Calculated properties

1. tetragonal Sr2CrMoO8 (I-4m2, No. 119): MACE-MPA-0 (machine-learned potential) volume per atom 17 A^3/atom
2. orthorhombic KO3Cl (Pnma, No. 62): DFT-PBEsol calculated lowest direct bandgap 5.559 eV [observed: KO3Cl (P21/m): band gap 8.0 eV (reflection and photoemission yield spectra)]
3. tetragonal Al2SbAs (P-4m2, No. 115): DFT-PBEsol calculated lowest direct bandgap 0.623 eV
4. GeBiSbTe4, 2D sheet: DFT-PBE E_vac − E_CBM 4.2 eV
5. hexagonal Ru4SiGe (P-6m2, No. 187): DFT-PBEsol net magnetization 0.2 μB/atom
6. L10 CoPt, ferromagnetic: DFT (LDA) density of states N(E) averaged over approximately EF ± 0.4 eV 1.273 states/eV per atom, spin polarisation in the vicinity of the Fermi level -46.35 %, largest atomic spin magnetic moment 1.780 μ_B [observed: CoPt (P4/mmm): ordered moment 1.7 μB (for Co, on a powder)]
7. trigonal V2Nb (P-3m1, No. 164): PET-OMat-S (machine-learned potential) volume per atom 16 A^3/atom
8. trigonal Pb4C3Ge (P3m1, No. 156): rev-vdW-DF2 density of states N(E) averaged over approximately EF ± 0.2 eV 0.319 states/eV per atom
9. cubic Rb2TlBiCl6 (Fm-3m, No. 225): PET-OMat-S (machine-learned potential) volume per atom 38 A^3/atom
10. tetragonal TiNbN2 (P4/mmm, No. 123): DFT-PBEsol E_f -1.6 eV atom⁻¹
11. tetragonal La2CoGeO6 (P4/mmm, No. 123): MACE-MPA-0 (machine-learned potential) (remark: without LO-TO splitting) highest phonon wavenumber at q = 0 (without LO–TO splitting) 655 cm⁻¹
12. InSbNAs (R3m): DFT-PBE (remark: doubtful: the gap is so narrow that the bands may be inverted) electron effective mass 0.07 m₀